Q: What does r²SCAN+SOC give for NbZn<sub>2</sub>Al<sub>3</sub> in P4/mmm?
A: The density of states within about 0.2 eV of the Fermi energy is 0.322 states/eV per atom.

Q: What does PBEsol give for RuWN in Imma?
A: The lowest zone-center optical phonon frequency (negative if imaginary) is -62.43 1/cm.

Task: estimate the HISS result for InAl<sub>3</sub>P<sub>4</sub> in Pmm2 (on the lattice of InAl3As4).
Answer: calculated energy gap 2.64 eV

Q: What does r2SCAN give for MnCo<sub>7</sub> in Fm-3m?
A: The magnetization M is 2.00 Bohr magnetons per atom.

Q: What does r2SCAN give for TaAu<sub>3</sub> in Pmmn?
A: The crystal density is 18.58 g/cm3, the ⟨d<sub>NN</sub>⟩ is 2.787 angstrom, the a-axis length is 4.716 angstrom, the unit cell dimension b is 6.091 angstrom, the unit cell dimension c is 4.802 angstrom and the ⟨d<sub>NN</sub>⟩ (Au site, 12-fold coordination) is 2.906 angstrom.

Task: estimate the PBEsol result for ScAgGa in Imm2.
Answer: V/N 18.0 Å3/atom

Q: What does DD-r²SCANH give for SiAsS in P-1 (+2.4% uniaxial strain along [100], other dimensions held)?
A: The calculated energy gap is 2.20 eV.

Task: estimate the r²SCAN+D3(BJ) result for orthorhombic CuGeO3 in Pmma (+1% biaxial strain in the (001) plane) (remark: not the ground state).
Answer: magnetization M 0.20 Bohr magnetons per atom

Q: What does LDA give for CoNiVSi3 in I212121 (remark: doubtful: it includes the strain energy of another functional's geometry)?
A: The excess enthalpy over a mechanical mixture of P-4m2 Co<sub>2</sub>VSi<sub>3</sub> and P-4m2 Ni<sub>2</sub>VSi<sub>3</sub> is -43.54 meV/atom.

Task: estimate the r2SCAN result for Pb<sub>3</sub>PtS<sub>7</sub>Te in R3m.
Answer: average electron effective mass 0.68 mₑ

Q: What does LDA give for Ca<sub>3</sub>MgSe<sub>4</sub> in Pm-3m?
A: The V/N is 23.5 Å3/atom.

Q: What does r2SCAN give for PtNiCuAl<sub>3</sub> in P3m1 (+1.2% uniaxial strain along [1-100])?
A: The a-axis length is 4.217 angstrom, the unit cell dimension c is 5.149 angstrom, the crystal density is 8.426 g/cm3, the ⟨d<sub>NN</sub>⟩ is 2.515 angstrom, the shortest Pt nearest-neighbour distance is 2.553 angstrom and the longest center-to-vertex distance in the Pt coordination polyhedron is 2.599 angstrom.

Task: estimate the r2SCAN result for Hf<sub>3</sub>TiCN<sub>3</sub> in Pm-3m.
Answer: density of states within about 0.2 eV of the Fermi energy 0.352 states/eV per atom, G<sub>Hill</sub> 190.5 GPa, Young's modulus (Voigt–Reuss–Hill average) 465.4 GPa, single-crystal elastic constant C11 577.8 GPa, single-crystal elastic constant C12 129.1 GPa and single-crystal elastic constant C44 170.7 GPa

Q: What does r²SCAN+rVV10 give for PbSiC3 in R-3m?
A: The V/N is 15.4 Å3/atom.

Task: estimate the r²SCAN+D4 result for magnesium tetraphosphide (MgP<sub>4</sub>) in P2<sub>1</sub>/c.
Answer: V/N 19.4 Å3/atom
When it is measured, the volume is 19.46 Å³/atom (diffraction).

Task: estimate the GFN1-xTB (tight binding) result for BeCu2Br2Cl2 in Fmm2.
Answer: transverse wave speed c<sub>T</sub> in a polycrystalline solid 1.649 km/s and Debye temperature from elastic wave velocities 193.1 K

Task: estimate the r2SCAN result for Y3IrAg2 in P-3m1.
Answer: formation energy -0.56 eV atom⁻¹

Q: What does HSE06 give for rhombohedral perovskite lanthanum aluminate?
A: The V/N is 10.8 Å3/atom.
Measurements on it find a volume of 11.05 Å³/atom (diffraction).

Task: estimate the HSE06 result for Mg<sub>4</sub>NbPN<sub>6</sub> in Cm.
Answer: calculated minimum direct band gap 3.573 eV and orientationally averaged effective hole mass (harmonic average) 1.639 mₑ

Q: What does HSE06 give for Mg<sub>2</sub>HfZr<sub>7</sub>Zn<sub>2</sub> in I4mm (+3% uniaxial strain along [001])?
A: The density of states within about 0.4 eV of the Fermi energy is 0.611 states/eV per atom, the E(ε) − E(0) is 2.660 meV/atom and the σ (uniaxial, tension positive) is 0.857 GPa.

Q: What does PBEsol+D3(BJ)+U give for Zn<sub>5</sub>Se<sub>4</sub>Te in R3m?
A: The average electron effective mass is 0.10 mₑ.

Task: estimate the PBEsol+D3(BJ) result for K<sub>2</sub>CdSnBi<sub>2</sub> in P3m1.
Answer: calculated energy gap 0.00 eV

Q: What does PET-MAD-S 1.6+D3(BJ) (machine-learned potential) give for Ga<sub>4</sub>N<sub>3</sub>P in Pm (remark: without LO-TO splitting)?
A: The ω<sub>max</sub>(Γ) is 649 1/cm.

Q: What does HISS give for ScMnNiPt in F-43m?
A: The calculated energy gap is 0.00 eV.

Task: estimate the TM result for Cs<sub>2</sub>KAt<sub>3</sub> in P-3m1.
Answer: orientationally averaged effective hole mass (harmonic average) 0.985 mₑ

Task: estimate the MACE-MPA-0 (machine-learned potential) result for CdHgSeTe in Pm (-1.6% uniaxial strain along [001]) (remark: without LO-TO splitting).
Answer: ω<sub>max</sub>(Γ) 161 1/cm

Task: estimate the r²SCAN+rVV10 result for Zr<sub>4</sub>V<sub>3</sub>CrGe<sub>4</sub> in C2/m (at 5 GPa).
Answer: density of states within about 0.4 eV of the Fermi energy 0.450 states/eV per atom

Task: estimate the LDA result for Y2ScInN4 in P4mm (remark: doubtful: it includes the strain energy of another functional's geometry).
Answer: formation energy -1.58 eV atom⁻¹

Q: What does N12 give for weberite-type La3TaO7 in Cmcm (+1% uniaxial strain along [100])?
A: The V/N is 14.7 Å3/atom.

Q: What does PBEsol give for B3PSb2 in P3m1 (remark: without LO-TO splitting)?
A: The ω<sub>max</sub>(Γ) is 750 1/cm.

Task: estimate the PET-OMat-S+D3(BJ) (machine-learned potential) result for Cs<sub>2</sub>Li<sub>4</sub>Br<sub>5</sub>Cl in I-42m (at 0.5 GPa).
Answer: lowest zone-center optical phonon frequency (negative if imaginary) 52.06 1/cm

Q: What does HSE12s give for LaHSe<sub>2</sub> in P2<sub>1</sub>/m (on the lattice of LaHS2)?
A: The calculated minimum direct band gap is 2.328 eV.